First-principles data

zincblende aluminum arsenide
functional: PBE0@PBE
computed smallest direct gap: 3.459 eV
measured: smallest direct gap 3.03 eV (zinc blende, 300 K)

8H-silicon carbide, -1.5% strain applied along the [0001] axis
functional: GFN1-xTB (tight binding)
mean electron effective mass: 0.54 electron masses
measured: unstrained SiC (phase not stated): electron mass 0.6 m_e (mean value)

Co2Ni2VSi3 [Pm]
functional: RPBE
volume: 12.0 Å³ per atom

Ge6STe5 [P1], (001) plane strained biaxially by +1.5%
functional: PW91
hole mass (harmonic mean over directions): 0.173 m_e

lanthanum cobalt antimonide (La5CoSb3) [P63/mcm]
functional: GGA-PBE
volume: 30.1 Å³ per atom

niobium molybdenum sulfide (NbMo3S8) [P-6m2], (0001) plane strained biaxially by +3%
functional: PBE+D3(BJ)
strain normal to the (0001) plane: -0.830 %

RuCoVSi6 [P3m1]
functional: PET-OMat-S (machine-learned potential)
volume: 14.4 Å³ per atom

indium gallium selenide (InGaSe3) [R32]
functional: MACE-MPA-0 (machine-learned potential)
elastic constant C44: 4.20 GPa
Poisson's ratio (Hill average): 0.445
longitudinal speed of sound in a polycrystal: 3.423 km/s
transverse speed of sound in a polycrystal: 1.075 km/s
elastic Debye temperature: 125.8 K

tin silicide (Sn3Si5) [P3m1]
functional: GFN1-xTB (tight binding)
volume: 25.2 Å³ per atom

tantalum niobium tungsten carbide (Ta2NbWC4) [P-6m2], (0001) biaxial strain, ε∥ = -3%, ε⊥ = 0
functional: GGA-PBE
density of states within about 0.2 eV of the Fermi level: 0.607 states/eV per atom

beryllium zinc hydride (Be2ZnH6) [C222]
functional: GGA-PBEsol
volume: 9.7 Å³ per atom

intermetallic NbAg [Cmme], fixed WAg cell
functional: GGA-PBEsol
mean distance to the nearest neighbour: 2.717 Å
mean distance from the Nb site to its 14 nearest neighbours: 2.947 Å

intermetallic CoPtNi [Imm2], +1.5% strain applied along the [100] axis
functional: GGA-PBEsol
volume: 12.2 Å³ per atom

intermetallic ThAu [Cmcm], fixed ThRh cell
functional: r²SCAN
bulk modulus: 141 GPa

lead lanthanum niobium oxide (Pb2LaNbO6) [C2/m]
functional: MACE-MPA-0 (machine-learned potential)
shear modulus (Hill average): 38.06 GPa
Young's modulus (Hill average): 101.0 GPa
Poisson's ratio (Hill average): 0.327
longitudinal speed of sound in a polycrystal: 4.369 km/s
transverse speed of sound in a polycrystal: 2.217 km/s
elastic Debye temperature: 294.1 K

TiSeS [P-3m1], +0.8% strain applied along the [11-20] axis
functional: PBE+D3(BJ)
volume: 19.2 Å³ per atom

CdHgZn2Se4 [P3m1]
functional: MACE-MPA-0 (machine-learned potential)
volume: 27.0 Å³ per atom

indium gallium aluminum antimonide (InGaAlSb3) [P3m1]
functional: optB88-vdW
volume: 32.6 Å³ per atom

MgZnF4 [P-421m], +2% biaxial strain in the (001) plane
functional: HSE
computed band gap: 7.04 eV

ZrWSi4 [F222]
functional: PET-OMat-S (machine-learned potential)
bulk modulus: 162 GPa

AlInAsSb [Pmm2]
functional: PBE+D3(BJ)
transverse speed of sound in a polycrystal: 2.390 km/s
elastic Debye temperature: 258.7 K

AgVO3 [Fd-3m], on the lattice of AgTaO3
functional: GGA-PBE
hole mass (harmonic mean over directions): 0.887 m_e

TaWMo2 [P2/m], +1% biaxial strain in the (001) plane
functional: GGA-PBE
density of states within about 0.2 eV of the Fermi level: 0.420 states/eV per atom
mean Fermi velocity: 7.172 10⁵ m/s
energy relative to the unstrained cell: 4.225 meV/atom
mean in-plane stress, positive in tension: 4.078 GPa

lithium lead hafnium selenide (Li2PbHfSe4) [Pmm2]
functional: PET-OMat-S (machine-learned potential)
lowest optical phonon at the zone centre (negative if imaginary): -44.07 cm⁻¹

γ-germanium(IV) nitride
functional: PET-OMAD-S (machine-learned potential)
energy relative to the I-43d structure: 1.12 meV/atom

AgZr2 [I4/mmm]
functional: DFT-LDA
density: 8.029 g/cm³
mean distance to the nearest neighbour: 2.959 Å
lattice constant a: 3.179 Å
lattice constant c: 11.88 Å
mean distance from the Ag site to its 8 nearest neighbours: 2.959 Å
measured: a = 3.246, c = 12.004 Å (X-ray powder diffraction)

tungsten molybdenum oxide (W2MoO9) [Cmmm]
functional: HSE06@PBE
computed band gap: 1.84 eV

Hg7S5Se2 [I-4m2]
functional: GGA-PBEsol
density: 7.712 g/cm³
mean distance to the nearest neighbour: 2.569 Å
lattice constant a: 4.222 Å
lattice constant c: 41.62 Å
mean distance from the Hg site to its 4 nearest neighbours: 2.582 Å

Ga2SeS [P63mc]
functional: PBE+D3(BJ)
remark: doubtful
static dielectric constant: 9.5

half-Heusler lanthanum platinum bismuthide
functional: SevenNet-0 (machine-learned potential)
remark: without LO-TO splitting
highest zone-center phonon frequency: 113 cm⁻¹

Ir4GeSi3 [Pm]
functional: revPBE
formation energy: -0.56 eV per atom

Al3P2As [P3m1], +0.5% strain applied along the [0001] axis
functional: GGA-PBE
lowest optical phonon at the zone centre (negative if imaginary): 53.91 cm⁻¹
mean electronic relative permittivity: 8.600